DFT results

| Compound | Symmetry | Case | Method | Volume [Å³/atom] | lab value |
|---|---|---|---|---|---|
| CoNiAl₂ | Pmma, orthorhombic | +2% (010) biaxial strain | PET-OMat-S (machine-learned potential) | 12.1 | - |
| Y5N | R-3m | -0.75% uniaxial strain along [1-100] | DFT-PBEsol | 25.5 | - |
| CsEuTe₂ | P6₃/mmc, hexagonal | [0001] axis strained uniaxially by +2.4% | DFT-PBEsol | 40.1 | - |
| Zr8W | I4/mmm | - | DFT-HSE06 | 22.3 | - |
| Lu2SiSe | R-3m | - | DFT-PBEsol | 22.1 | - |
| L12 FePd3 | Pm-3m | at 5 GPa | DFT-r2SCAN | 14.0 | - |
| FeRhPd2 | P4/mmm | spins parallel | DFT-PBEsol | 13.7 | - |
| Zr₂Ga₃ | Cmcm, orthorhombic | - | DFT-PBEsol | 17.9 | Zr2Ga3 (Fdd2): volume 17.85 Å³/atom (diffraction) |
| Tl₂GeSe₃ | P-1, triclinic | - | DFT-r2SCAN | 30.5 | - |
| CaWSe₄ | P2/c, monoclinic | - | PET-MAD-S 1.6 (machine-learned potential) | 25.2 | - |
| Ti₂WRuN₄ | P-6m2, hexagonal | - | DFT-PBEsol | 9.7 | - |
| MgSnTe₂ | P4/nmm, tetragonal | - | SOGGA | 28.2 | - |